Simulation summary

Task: estimate the r²SCAN+D4+SOC result for BiInMg2(1 0 0) surface (space group Pmmn) (10.6 Å thick film) (remark: doubtful: the cells may differ in a second way, such as a distortion that only some of them made, so their differences needn't come from the stated change).
Answer: WF 3.7 eV

Task: estimate the r²SCAN+rVV10 result for a neutral Mo vacancy (next to 2 S, 2 Se and 2 Te) in Mo4SSe3Te4 (space group P1) (24-atom cell, from the pure elements).
Answer: formation energy E_f 4.4 eV

Task: estimate the r²SCAN result for a (3 1 1) slab of Ir (iridium) (6.9 Å thick film).
Answer: surface energy per unit area 3.1 J m⁻²

Q: What does r²SCAN+D3(BJ)-ATM+SOC give for Sn2Au9W (space group R3) (long dopant–dopant distance)?
A: The electronic DOS in a window of about ±0.4 eV centered on the Fermi energy is 0.459 states/eV per atom.

Q: What does HSE03 give for a neutral O vacancy (VO) in Ba3SiO (space group Imma) (30-atom simulation cell) (remark: doubtful)?
A: The total spin moment per cell is 0.500 μB and the maximum site-projected spin moment is 0.014 μB.

Q: What does HISS give for Zn2IrGe(0001) surface (space group P63/mmc) (4.1 Å thick film)?
A: The electronic DOS in a window of about ±0.2 eV centered on the Fermi energy is 0.161 states/eV per atom.

Q: What does r²SCAN give for neutral interstitial O (O_i) in In4PtSr (space group P21/m) (24-atom simulation cell)?
A: The electronic DOS in a window of about ±0.4 eV centered on the Fermi energy is 0.329 states/eV per atom.

Q: What does LDA give for MoTa3C2 (space group P3m1)?
A: The electronic DOS in a window of about ±0.4 eV centered on the Fermi energy is 0.344 states/eV per atom.

Task: estimate the OFR2 result for SnIn2Ag2(1 0 0) surface (space group P4/mbm) (16.4 Å thick film) (remark: doubtful: it includes the strain energy of another functional's geometry).
Answer: surface energy per unit area 0.5 J m⁻²

Q: What does PET-OMat-S (machine-learned potential) give for a neutral Ge vacancy (VGe) (next to 6 Ni and 3 Ti) in NiTiGe (space group P31m) (27 atoms per supercell, pure elements as reference)?
A: The formation energy E_f is 2.1 eV.

Task: estimate the LAK result for Sr3Sn5 (space group Cmcm).
Answer: electronic DOS in a window of about ±0.4 eV centered on the Fermi energy 0.374 states/eV per atom

Task: estimate the r²SCAN result for TiSrBaSe4 (space group P21/m).
Answer: cell parameter a 7.127 angstrom, length of lattice vector b 7.068 angstrom and lattice parameter c 8.971 angstrom

Q: What does HSEsol give for Ag2GeS3(0 1 0) surface (space group Cc) (6.0 Å thick film) (remark: doubtful: it includes the strain energy of another functional's geometry)?
A: The surface energy per unit area is 0.4 J m⁻².

Q: What does r²SCAN+rVV10 give for Co2HfP2(11-20) surface (space group P-3m1) (12.7 Å thick film)?
A: The WF is 4.5 eV.

Task: estimate the GGA-PBEsol result for Hg incorporated on the Ag sublattice (HgAg) (3-fold site) in Ag3RuCa2O6 (space group C2/m) (1 of 9 replaced) (remark: not the ground state).
Answer: electronic DOS in a window of about ±0.4 eV centered on the Fermi energy 0.225 states/eV per atom, near-E_F spin polarization 0.01 %, total spin moment per cell 7.986 μB and maximum site-projected spin moment 1.541 μB

Task: estimate the GGA-PBEsol result for BiCoLa3(1 0 0) surface (space group I4/mcm) (3.7 Å thick film) (remark: doubtful).
Answer: electronic DOS in a window of about ±0.2 eV centered on the Fermi energy 0.796 states/eV per atom

Task: estimate the r²SCAN result for β-boron trioxide(0 1 0) surface (space group Cmc21) (9.2 Å thick film).
Answer: ionization potential (IP) 8.3 eV

Task: estimate the r²SCAN+D3(BJ) result for beta-GaSe (space group P63/mmc).
Answer: cell parameter a 3.756 angstrom and lattice parameter c 16.11 angstrom
Experiment gives GaSe (P63/mmc) a = 3.759, c = 16.04 Å (β).

Task: estimate the r²SCAN-L result for Pd4Pt2ZrHf (space group P4/mmm) (remark: doubtful: it includes the strain energy of another functional's geometry).
Answer: energy of mixing ΔE_mix (reference states: HfPtPd2 and ZrPtPd2, both in space group P4/mmm) 1.451 meV atom⁻¹

Q: What does r²SCAN+SOC give for Bi substituting for Cd in Cd2HgO3 (space group R-3m) (1 in 8) (remark: doubtful: it includes the strain energy of another functional's geometry)?
A: The substitution energy E_sub is 1.4 eV.

Task: estimate the HISS result for Sb substituting for Se in Ba2Ag2NiO2Se2 (space group I4/mmm) (1 in 8).
Answer: maximum site-projected spin moment 1.758 μB

Q: What does GGA-PBEsol give for Ir incorporated on the In sublattice (IrIn) in CuAl2-type In2Ag (1 of 16 replaced)?
A: The substitution energy E_sub is 0.9 eV.

Q: What does mTASK give for Hg3Cs2Se4 (space group C2/m)?
A: The theoretical maximum gap around the Fermi energy is 2.649 eV and the theoretical gap between the highest occupied and lowest unoccupied levels is 2.649 eV.
When Hg3Cs2Se4 (Ibam) is measured, the optical gap is 2.1 eV (at an unstated temperature).

Q: What does MACE-MPA-0 (machine-learned potential) give for Sr2InSn (space group P21/m)?
A: The formation enthalpy is -0.6 eV atom⁻¹.